DFT results

| compound | space group | system | method | onset of strong absorption (10 per μm) [eV] | reflectance at 589 nm [%] | refractive index at 589 nm | extinction coefficient at 589 nm | refractive index at 193 nm | extinction coefficient at 193 nm | lab value |
|---|---|---|---|---|---|---|---|---|---|---|
| β-PbO | Pbcm | +2% uniaxial strain along [010] | rev-vdW-DF2 | 2.574 | 27.06 | 3.168 | 0.015 | 1.688 | 1.670 | unstrained PbO (Pbcm): refractive index = 2.61 (mineral optics) |
| Cu2MnSiSSe3 | Cm | - | r2SCAN | 2.262 | 29.87 | 3.387 | 0.266 | 2.343 | 1.632 | - |
| gurimite (Ba3V2O8) | - | +1% uniaxial strain along [1-100], other dimensions held | r2SCAN | 4.333 | 12.83 | 2.116 | 0.000 | 2.126 | 0.886 | - |
| MgCdPb2O4 | Pmm2 | - | r²SCAN+rVV10 | 2.344 | 23.37 | 2.871 | 0.022 | 1.863 | 1.386 | - |
| Ca4TeSF4 | Cmmm | -1.2% uniaxial strain along [010] | r2SCAN | 3.662 | 13.72 | 2.177 | 0.000 | 1.814 | 1.910 | - |
| Bi3O4At | P4/mmm | - | MGGAC | 2.940 | 24.09 | 2.918 | 0.162 | 1.958 | 1.729 | - |
| LiAgSiSSe2 | P21 | - | SOGGA11-X | 5.112 | 13.77 | 2.180 | 0.000 | 2.967 | 0.902 | - |
| NaAg3ZrSe2S2 | Cmm2 | - | AM05 | 2.700 | 22.74 | 2.814 | 0.148 | 2.199 | 1.321 | - |